Computed values

SiH3BrClF (space group No. 62) by PET-MAD-S 1.6+D3(BJ) (machine-learned potential) (remark: without LO-TO splitting) -> highest zone-center phonon frequency 2314 cm-1
VSn (space group No. 191), (10-10) plane strained biaxially by +2% by SevenNet-l3i5 (machine-learned potential) -> volume 20.3 Å³/atom
Ti2TaMoGeSi (space group No. 6) by DFT-r2SCAN -> calculated band gap 0.00 eV
LuScTa2O8 (space group No. 3), (100) plane strained biaxially by +1.5% by DFT-PBEsol -> volume 12.2 Å³/atom
tetragonal perovskite SZO, pressure: 3 GPa by DFT-r2SCAN -> calculated smallest direct gap 4.341 eV
Zr3V2C3N2 (space group No. 139) by PBEsol+DMFT -> largest lasting moment of a d shell in the paramagnet 0.317 μB, largest instantaneous moment of a d shell 1.801 μB, mass enhancement of the quasiparticles 1.266
C6H6N4O2 (space group No. 2), pressure: 6 GPa by r2SCAN+D3(BJ) (remark: doubtful: the cell isn't fully relaxed) -> volume 7.5 Å³/atom; vs lab value: C6H6N4O2 (P-1) at ambient pressure: volume = 9.31 Å³/atom (153 K, diffraction)
ordered Ga0.5Al0.5Sb (space group No. 8) by MACE-MPA-0 (machine-learned potential) -> shear modulus (Hill average) 16.00 GPa, Young's modulus (Hill average) 42.70 GPa, Poisson's ratio (Hill average) 0.334, longitudinal speed of sound in a polycrystal 3.300 km/s, transverse speed of sound in a polycrystal 1.648 km/s, elastic Debye temperature 190.9 K
Pb3Hg2S5 (space group No. 139) by DFT-PBEsol -> formation energy -0.35 eV/atom
MoMnCl5 (space group No. 15) by DFT-HSE06 -> largest spin moment on one atom 4.500 μB
V2MoAl (space group No. 131), uniaxial [110] strain of -1.5% by MACE-MPA-0 (machine-learned potential) -> volume 14.4 Å³/atom
LaSb2 (space group P4/nmm) by DFT-HSE06 (remark: doubtful: it includes the strain energy of another functional's geometry) -> formation energy -0.87 eV/atom; vs lab value: LaSb2 (Cmce): formation enthalpy = -276 kJ/mol (300 K, direct-reaction isoperibol calorimetry)